Computed values

[r2SCAN] Th₄Te₅ in No. 87: bulk modulus = 61 GPa
[r2SCAN] Zr2Se in Pnnm: bulk modulus = 125 GPa
[r2SCAN] Y3Ni4 in Cmcm: bulk modulus = 98 GPa
[r2SCAN] Ir₇Rh₃Ni₂W₄ in No. 6: bulk modulus = 342 GPa
[r2SCAN] AgPt₅ in No. 59: bulk modulus = 223 GPa
[r2SCAN+rVV10] HgWO₄ (mercuric tungstate) in No. 15: bulk modulus = 91 GPa; vs experiment: bulk modulus = 72.7 GPa (powder, high-pressure X-ray diffraction to 16 GPa)
[r2SCAN] V₃O₇ (trivanadium heptaoxide) in No. 51: bulk modulus = 60 GPa
[r2SCAN] Ta₂Cs₃As₄O₁₂I in No. 148: bulk modulus = 23 GPa
[r2SCAN+U] MnMg₄Ge₃O₁₂ in No. 148: bulk modulus = 186 GPa
[r2SCAN] TaCd₂N₃ in No. 36: bulk modulus = 132 GPa
[r2SCAN] xenotime yttrium(III) phosphate: bulk modulus = 149 GPa; vs experiment: bulk modulus = 149 GPa (zircon, 300 K, synchrotron powder XRD)
[r2SCAN] Ni₂BaB₂ in No. 63: bulk modulus = 89 GPa
[PBEsol] In₄Ta₆Ti₄Cs in No. 123: bulk modulus = 51 GPa
[r2SCAN+rVV10] Ag6BiO8(CO3) in Cc: bulk modulus = 129 GPa
[r2SCAN+D4] rhombohedral graphite (carbon) in No. 166: bulk modulus = 160 GPa; vs experiment: C (cubic, Fd-3m): bulk modulus = 442 GPa (298 K)
[r2SCAN] Re₂V in No. 139: bulk modulus = 333 GPa
[r2SCAN] In₃CdMgCu₃Si₄S₁₆ in No. 81: bulk modulus = 45 GPa
[r2SCAN+rVV10] NbTe₂ (niobium(IV) telluride) in No. 194: bulk modulus = 34 GPa
[r2SCAN] Hf₂CdSrO₆ in No. 26: bulk modulus = 174 GPa
[r2SCAN] TiSmO₂N in No. 31: bulk modulus = 186 GPa
[r2SCAN] NaSc30Se45 in C2/m: bulk modulus = 26 GPa
[r2SCAN] Al₁₀Pd₃₉IrLa₆Ca₄ in No. 25: bulk modulus = 126 GPa
[r2SCAN+rVV10] YScSb in P4/nmm: bulk modulus = 76 GPa
[r2SCAN] Sr₂NF (strontium nitride fluoride) in No. 62: bulk modulus = 61 GPa